Simulation summary

At the MACE-MPA-0 (machine-learned potential) level, BaSc2ZrO6 (R32) (remark: without LO-TO splitting) shows a top zone-centre optical mode of 704 cm^-1. According to SevenNet-0+D3(BJ) (machine-learned potential), Ga3InSe2S2 (No. 156) (at 3 GPa) has an average volume per atom of 23 Å3/atom. According to PBEsol, Zr3TiO8 (No. 21) has an average volume per atom of 14 Å3/atom. According to SCAN, MnPTe3 (No. 12) has a calculated energy gap of 0.0 eV. According to BLYP, Hf2ScNaO6 (No. 121) (remark: doubtful: it includes the strain energy of another functional's geometry) has a ΔEf of -3.3 eV per atom. According to PBE+D3(BJ), GaS (No. 160) (on the lattice of GaSe) has a directionally averaged hole effective mass (harmonic mean) of 0.558 m_e. At the PET-MAD-S 1.6 (machine-learned potential) level, Ge9Si (I-4m2) (+1.2% shear strain between [001] and [100]) shows a lowest Γ-point phonon frequency excluding acoustic modes (imaginary reported as negative) of 59.13 cm^-1. At the SevenNet-0 (machine-learned potential) level, Hf2ZrPb3O9 (No. 123) shows a ΔEf of -2.5 eV per atom. At the SCAN level, Hf3CN (No. 148) (remark: doubtful: it includes the strain energy of another functional's geometry) shows a ΔEf of -1.1 eV per atom. At the WC level, TaNb2TiC4 (No. 10) shows a DOS near EF (about ±0.2 eV) of 0.348 states/eV per atom. According to MACE-MPA-0 (machine-learned potential), Hf3N4 (No. 220) has an average volume per atom of 16 Å3/atom. According to LDA, W6C5 (No. 12) (+1.5% uniaxial strain along [100]) has an average volume per atom of 11 Å3/atom. At the PBEsol level, Zn3Sb2 (No. 224) shows a calculated energy gap of 0.0 eV. At the PBE level, NbTi4N5 (No. 12) (-2% uniaxial strain along [100]) shows a DOS near EF (about ±0.2 eV) of 0.432 states/eV per atom, an E_strain of 4.734 meV per atom and an applied uniaxial stress (σ > 0 for tension) of -7.589 GPa. At the AM05 level, RbZn2BO3Cl2 (R32) shows a calculated energy gap of 4.2 eV. Experimentally, it has an optical gap of 6.26 eV (UV absorption). At the PBE+D3 level, In3AsSb2 (No. 119) (remark: doubtful) shows a single-crystal elastic constant C44 of 26.80 GPa, a ν_VRH of 0.299, a hardness (Vickers, empirical estimate) of 3.082 GPa, a vL (polycrystal) of 3.612 km/s, a transverse wave speed cT in a polycrystalline solid of 1.933 km/s and an elastic Debye temperature θD of 199.2 K. At the r²SCAN+rVV10 level, TaFeLaKO6 (No. 99) (on the lattice of KLaAlTaO6) shows a DOS near EF (about ±0.2 eV) of 0.101 states/eV per atom, a spin polarisation near the Fermi level of -14.85 % and a largest on-site spin moment of 3.727 μ_B. At the HSE06 level, ScNbO4 (Cmmm) (on the lattice of GaNbO4) shows a calculated minimum vertical band gap of 3.744 eV. When unstrained ScNbO4 (monoclinic wolframite-type, P2/c) is measured, the band gap is 4.8 eV (powder, UV-vis diffuse reflectance). At the PBEsol level, Fe2BaP2 (No. 139) shows a lattice constant a of 3.788 angstrom, a lattice parameter c of 12.13 angstrom, a density ρ of 5.931 g cm⁻³, an average nearest-neighbor distance of 2.412 angstrom, a shortest Fe–neighbor distance in the first coordination shell of 2.189 angstrom and a longest Fe bond length in the first coordination shell of 2.189 angstrom. When it is measured, a = 3.844 Å (single crystal, single-crystal X-ray diffraction). According to r²SCAN+rVV10, hexagonal BN (at 3 GPa) has a calculated minimum vertical band gap of 3.890 eV. Experiment gives BN (hexagonal layered, P63/mmc) a smallest direct gap of 6.36 eV (film, 300 K, photocurrent excitation spectroscopy). According to r2SCAN, In2LuLaO6 (No. 121) has a density ρ of 7.918 g cm⁻³, an average nearest-neighbor distance of 2.162 angstrom, a lattice constant a of 5.744 angstrom, a lattice parameter c of 8.131 angstrom and an average of the 6 shortest interatomic distances from the In site of 2.117 angstrom. According to PET-OMat-S (machine-learned potential), V3CrO6 (No. 146) has a lowest Γ-point phonon frequency excluding acoustic modes (imaginary reported as negative) of 218.3 cm^-1. At the LDA level, TaMoS4 (P-6m2) shows a DOS near EF (about ±0.2 eV) of 0.383 states/eV per atom. According to PBEsol, Au2Ti (No. 139) has a DOS near EF (about ±0.2 eV) of 0.607 states/eV per atom, an average band velocity magnitude at EF of 2.048 10⁵ m/s, a spin polarisation near the Fermi level of 31.99 % and a largest on-site spin moment of 0.227 μ_B.